DFT results

Crystal	Space group	Functional	Volume [A^3/atom]	experimental value
CaZn2	Imma	vdW-DF3-opt2	20	-
pyrochlore Sn2Ta2O7	-	rev-vdW-DF2	14	volume 13.04 Å³/atom (diffraction)
α-Zn3P2	-	BLYP	20	volume 18.59 Å³/atom (diffraction)
ZrSiS	P4/nmm	DFT-r2SCAN	17	volume 16.95 Å³/atom (diffraction)
MgCu2-type TmPt2	-	rVV10	19	volume 17.97 Å³/atom (diffraction)
Li2PbGeS4	I-42m	DFT-PBEsol	20	-
CsCdAuS2	Cmme	B3LYP	32	volume 27.93 Å³/atom (diffraction)
NaBa4Sb3O12	Im-3m	DFT-HSE06	14	volume 14.18 Å³/atom (298 K, diffraction)
green phase BaHo2CuO5	-	PBE0	13	volume 13.67 Å³/atom (diffraction)
Cr5Ge3	I4/mcm	vdW-DF3-opt2	13	-
beta-GeS2	P21/c	HSEsol	28	volume 25.78 Å³/atom (diffraction)
NaCl-type YbS	-	BLYP	23	volume 22.87 Å³/atom (diffraction)
Ba3P3O10Cl	Pca21	optB86b-vdW	17	volume 16.64 Å³/atom (293 K, diffraction)
SrB4O7	Pmn21	rVV10	9	volume 8.37 Å³/atom (diffraction)
PtSe2	P-3m1	HSE06+D3	19	volume 20.18 Å³/atom (diffraction)
Ir3Ge7-type Mo3Sb7	-	HSE06+D3	21	-